First-principles data

Task: estimate the HSE06 + spin-orbit coupling result for p-type conduction in alpha-CsHF2.
Answer: Seebeck coefficient at 300 K (doping 1e+18 per cm³) 671 μV/K, Seebeck coefficient at 300 K (doping 1e+19 per cm³) 474 μV/K, Seebeck coefficient at 300 K (doping 1e+20 per cm³) 284 μV/K and Seebeck coefficient at 300 K (doping 1e+21 per cm³) 140 μV/K

Q: What does r2SCAN + spin-orbit coupling give for RuCo3 (No. 139)?
A: The orbital moments (spins along c, Ru) is 0.037 μB and the orbital moments (spins along a, Ru) is 0.040 μB.

Task: estimate the r2SCAN + spin-orbit coupling result for Ni5MnTe (No. 123).
Answer: magnetic anisotropy constant -0.18 MJ/m³ and magnetic anisotropy energy -0.053 meV per magnetic atom

Q: What does r2SCAN + spin-orbit coupling give for MnKF3 (No. 62)?
A: The magnetic anisotropy constant is 0.0001 MJ/m³ and the magnetic anisotropy energy is 0.0001 meV per magnetic atom.

Task: estimate the DFT (r2SCAN) result for PdCo2Ti2 (No. 127).
Answer: mean spins by Hirshfeld partitioning (Co) 0.97 μB

Q: What does evGW0 give for β-SnAg8Se6 (based on the r2SCAN crystal structure) (remark: it relaxed far from the starting structure)?
A: The calculated band gap is 0.98 eV.
As measured, it has a band gap of 0.82 eV.

Task: estimate the r2SCAN + spin-orbit coupling result for Pd9FeTi2 (No. 123).
Answer: orbital moments (spins along a, Fe) 0.057 μB and orbital moments (spins along c, Fe) 0.057 μB

Task: estimate the DFT (r2SCAN) result for AlAuS2 (No. 5).
Answer: field gradient Vzz (Au) -47.1 ×10²¹ V/m², field gradient's asymmetry (Au) 0.41, quadrupole coupling size (Au) 623 MHz and highest NQR line (Au) 320 MHz

Task: estimate the r2SCAN+rVV10 result for a neutral Al-site vacancy (V_Al) in AlCuTe2 (No. 122) (Al-rich).
Answer: unrelaxed formation energy 2.85 eV

Task: estimate the DFT (r2SCAN) result for MgAuSe2O6 (No. 12).
Answer: field gradient Vzz (Au) 22.5 ×10²¹ V/m² and field gradient's asymmetry (Au) 0.25

Task: estimate the r2SCAN+rVV10 and r2SCAN result for Sr2ZnAs2 (Ibam).
Answer: hole polaron mass 0.62 m_e

Task: estimate the DD-RSH-CAM result for W on Ta's site in ZnTa2O6 (Pbcn) (site 4c at 0 0.44 0.25).
Answer: transition level above valence band (0/-1) 4.78 eV and transition level below conduction band (0/-1) 0.97 eV

Q: What does r2SCAN + spin-orbit coupling give for GdAlO3 (R-3c)?
A: The magnetic anisotropy constant is 0.11 MJ/m³ and the magnetic anisotropy energy is 0.034 meV per magnetic atom.

Q: What does r2SCAN+rVV10 give for CuAgSb2Se4 (No. 5)?
A: The rms displacement along one axis at 298 K (Ag) is 0.170 Å, the rms displacement along one axis at 298 K (Cu) is 0.145 Å, the rms displacement along one axis at 298 K (Sb) is 0.125 Å and the rms displacement along one axis at 298 K (Se) is 0.123 Å.

Task: estimate the r2SCAN + spin-orbit coupling result for RuFeLa2Si2 (No. 115).
Answer: orbital moments (spins along c, Fe) 0.022 μB and orbital moments (spins along a, Fe) 0.049 μB

Q: What does HSE06 with a spin-orbit shift give for the Bi2Se3/GeI2 vdW heterojunction?
A: The calculated lower sheet's gap is 2.665 eV and the calculated upper sheet's gap is 0.792 eV.